Simulation summary

CuAgZnSnSe4 (I-4); HSE; computed electronic band gap 0.53 eV [experiment: CuAgZnSnSe4 (alloy, I-4): band gap 1.12 eV (film)]
ZnAg<sub>3</sub> (P6<sub>3</sub>/mmc, #194); HSE; computed electronic band gap 0.00 eV